Calculated properties

## Sc2AgGa3 (P3m1, No. 156)
vdW-DF2 results
volume: 20.3 Å³ per atom

## TiIrBi (F-43m, No. 216), pressure: 2 GPa
SevenNet-0 (machine-learned potential) results
volume: 20.6 Å³ per atom

## Sc3GeSe2 (Immm), +1.5% uniaxial strain along [100]
PBEsol results
volume: 20.0 Å³ per atom

## Y2C3N6 (C2/m, No. 12), -2.4% (001) biaxial strain
LC-ωPBE results
volume: 12.2 Å³ per atom

## In2Ga2P3As (Cmm2)
PET-OMat-S+D3(BJ) (machine-learned potential) results
volume: 23.5 Å³ per atom

## Zr2TaNbGe2 (Immm, No. 71)
HISS results
volume: 18.4 Å³ per atom

## Ca2AuCuP2 (P-6m2, No. 187), -0.5% (10-10) biaxial strain
PBEsol results
volume: 19.0 Å³ per atom

## Mg2Cd4TeSSe4 (C2/m, No. 12)
r2SCAN results
volume: 22.7 Å³ per atom

## BSiGeP (Cc, No. 9)
LDA results
volume: 15.4 Å³ per atom

## AlB2-type ScB2 (P6/mmm, No. 191)
r2SCAN results
volume: 10.1 Å³ per atom
experiment: volume 10.08 Å³/atom (diffraction)

## MgCd2HgS4 (Pm, No. 6), [001] axis strained uniaxially by -2.4%
PBEsol results
volume: 24.1 Å³ per atom

## Zr4Nb4SiGe3 (I4mm, No. 107)
PET-MAD-S 1.6 (machine-learned potential) results
volume: 18.7 Å³ per atom